| crystal | symmetry | system | theory | remark | result | expt. |
|---|---|---|---|---|---|---|
| potassium aluminate (KAlO2) | Pna21 | fixed AgAlO2 cell | DFT-LDA | - | computed band gap 4.34 eV | - |
| RhPtAl2 | Cmmm | - | SevenNet-0 (machine-learned potential) | doubtful: it relaxed to a cell whose proportions differ from the given one's by over 8% | volume 14.1 Å³/atom | - |
| Rb4SSe | P4/mmm | biaxially strained by -1% in the (001) plane | GGA-PBEsol | - | lowest optical phonon at the zone centre (negative if imaginary) 49.38 cm⁻¹; mean electronic relative permittivity 3.350; long-wavelength refractive index (mean over directions) 1.830; birefringence (extraordinary less ordinary index) 0.003 | - |
| Cd2HgZnS4 | R3m | - | PET-MAD-S 1.6 (machine-learned potential) | - | elastic constant C44 14.75 GPa; Poisson's ratio (Hill average) 0.373; longitudinal speed of sound in a polycrystal 3.958 km/s; transverse speed of sound in a polycrystal 1.782 km/s; elastic Debye temperature 207.4 K | - |
| Nb5Hf | C2/m | uniaxial strain ε = -1% along [100] | PET-OMat-S (machine-learned potential) | - | energy relative to the unstrained cell 0.516 meV/atom; uniaxial stress, positive in tension -0.893 GPa | - |
| ReIn | P6/mmm | fixed MnIn cell | GGA-PBEsol | - | density of states within about 0.2 eV of the Fermi level 0.364 states/eV per atom | - |
| Sr4Ir4AlGaSi2 | I4mm | - | HSE06 hybrid DFT | - | longitudinal speed of sound in a polycrystal 3.559 km/s; transverse speed of sound in a polycrystal 2.252 km/s; elastic Debye temperature 257.4 K | - |
| Al2B4As3Sb3 | P3m1 | - | r2SCAN meta-GGA | - | computed band gap 0.56 eV | - |
| TiMo3S5Se3 | P3m1 | fixed TiSn3S5Se3 cell | HSE06 hybrid DFT | - | computed band gap 0.00 eV | - |
| ScTiIr2 | Cmmm | fixed ScHfIr2 cell | WC | - | density of states within about 0.2 eV of the Fermi level 0.686 states/eV per atom; mean Fermi velocity 3.957 10⁵ m/s | - |
| Ti3Ag4 | I4/mmm | - | PBEsol+DMFT | - | largest lasting moment of a d shell in the paramagnet 0.661 μB; largest instantaneous moment of a d shell 1.792 μB; mass enhancement of the quasiparticles 1.564 | - |
| CaHfIr | P4/nmm | - | DFT-LDA | - | density of states within about 0.2 eV of the Fermi level 1.033 states/eV per atom | - |
| Mg2VI6 | P-31m | - | rev-vdW-DF2 | - | formation energy -1.17 eV/atom | - |
| CaAgZnSi2 | I-4m2 | - | GGA-PBEsol | - | elastic constant C33 172.9 GPa; elastic constant C44 57.50 GPa; Poisson's ratio (Hill average) 0.256; longitudinal speed of sound in a polycrystal 5.486 km/s; transverse speed of sound in a polycrystal 3.142 km/s; elastic Debye temperature 397.0 K | - |
| CaZn3SSe3 | P3m1 | - | DD-RSH-CAM | - | computed band gap 3.06 eV | - |
| Y2Ir3Ga | R-3m | - | r2SCAN meta-GGA | - | lattice constant a 5.548 Å; lattice constant c 12.05 Å; density 12.78 g/cm³; mean distance to the nearest neighbour 2.699 Å | - |
| NiAs-type PtSn | - | - | PET-OMAD-S (machine-learned potential) | - | lowest optical phonon at the zone centre (negative if imaginary) 79.75 cm⁻¹ | - |
| Au2PdIn | I4/mmm | - | PET-OMat-S (machine-learned potential) | - | lowest optical phonon at the zone centre (negative if imaginary) 53.45 cm⁻¹ | - |
| C15 NbCo2 | - | uniaxial strain ε = +1% along [111] | SevenNet-0 (machine-learned potential) | - | lowest optical phonon at the zone centre (negative if imaginary) 51.04 cm⁻¹ | - |
| MgY2GeN4 | I-42m | - | GGA-PBEsol | - | elastic constant C13 110.9 GPa; elastic constant C33 117.5 GPa; elastic constant C44 43.08 GPa; Poisson's ratio (Hill average) 0.382; longitudinal speed of sound in a polycrystal 5.871 km/s; transverse speed of sound in a polycrystal 2.570 km/s | - |
| Ti6Ga2N | I4/mmm | - | HSE06 hybrid DFT | - | density of states within about 0.2 eV of the Fermi level 0.622 states/eV per atom | - |
| Al4ZrSiO10 | Amm2 | - | GGA-PBEsol | - | bulk modulus 193 GPa | - |
| BaCd2O3 | Immm | - | MACE-MPA-0 (machine-learned potential) | - | shear modulus (Hill average) 30.64 GPa; Young's modulus (Hill average) 82.80 GPa; Poisson's ratio (Hill average) 0.351; longitudinal speed of sound in a polycrystal 4.376 km/s; transverse speed of sound in a polycrystal 2.095 km/s; elastic Debye temperature 276.8 K | - |
| silver aluminate (AgAlO2) | I-42d | - | r2SCAN meta-GGA | - | shear modulus (Hill average) 27.70 GPa; Young's modulus (Hill average) 77.47 GPa; energy relative to the R-3m structure 86.94 meV/atom; Poisson's ratio (Hill average) 0.399; longitudinal speed of sound in a polycrystal 5.479 km/s | - |
| Y3PdAg2 | P4/mmm | - | GGA-PBEsol | - | formation energy -0.52 eV/atom | - |
| Sr2ZrTiO6 | C2/m | biaxially strained by -1.6% in the (001) plane | LDA+U | - | computed smallest direct gap 2.899 eV | - |
| distrontium cuprate (Sr2CuO3) | Immm | biaxially strained by +1% in the (010) plane | rMS-RPBEl | - | volume 15.3 Å³/atom | unstrained Sr2CuO3 (Immm): volume = 14.54 Å³/atom (diffraction) |
| ScBiS | P4/nmm | - | vdW-DF3-opt2 | - | formation energy -1.02 eV/atom | - |
| AuAsTe4 | C2/m | - | PET-OMat-S (machine-learned potential) | - | shear modulus (Hill average) 20.66 GPa; Young's modulus (Hill average) 47.74 GPa; Poisson's ratio (Hill average) 0.155; longitudinal speed of sound in a polycrystal 2.551 km/s; transverse speed of sound in a polycrystal 1.630 km/s; elastic Debye temperature 175.9 K | - |
| TaV2C2 | R-3m | - | RPA@r²SCAN | - | formation energy -0.58 eV/atom | - |
| CsLiCu2Br4 | I222 | - | r2SCAN meta-GGA | - | hole mass (harmonic mean over directions) 1.749 m_e | - |
| BeTe | Fm-3m | - | DFT-LDA | doubtful: it includes the strain energy of another functional's geometry | energy relative to the zinc blende structure 463.8 meV/atom | - |